{"compound": "wurtz-stannite Ag2CdSiS4", "system": "biaxial ε∥ = -2.4%, (010) plane", "method": "r2SCAN meta-GGA", "computed electronic band gap [eV]": 1.52, "measured": "unstrained Ag2CdSiS4 (Pmn21): band gap 2.56 eV (powder, diffuse reflectance)"}
{"compound": "BSi2As", "space_group": "I-42d", "system": "at 3 GPa", "method": "r2SCAN+D4", "computed electronic band gap [eV]": 0.21}
{"compound": "orthorhombic Ca2MgPd2", "space_group": "Immm, orthorhombic", "method": "HSE06 hybrid DFT", "computed electronic band gap [eV]": 0.00}
{"compound": "trigonal Ga5AlP4As2", "space_group": "P3m1, trigonal", "system": "under uniaxial strain of +2% in the [11-20] direction, other dimensions fixed", "method": "M06-SX", "computed electronic band gap [eV]": 1.17}